Computed values

SnO (space group Cmc21)
functional: LDA
remark: doubtful: it relaxed to a cell whose proportions differ from the given one's by over 8%
average volume per atom: 16.4 Å³/atom
experiment: volume = 19.88 Å³/atom (diffraction)

HfZr2TiO8 (space group I-42m), +0.8% uniaxial strain along [001]
functional: PBE
average volume per atom: 11.3 Å³/atom

hcp cadmium
functional: PBEsol
average volume per atom: 21.1 Å³/atom
experiment: volume = 21.59 Å³/atom (diffraction)

TaMo₂ReS₈ (space group Pmm2, #25)
functional: rev-vdW-DF2
average volume per atom: 18.1 Å³/atom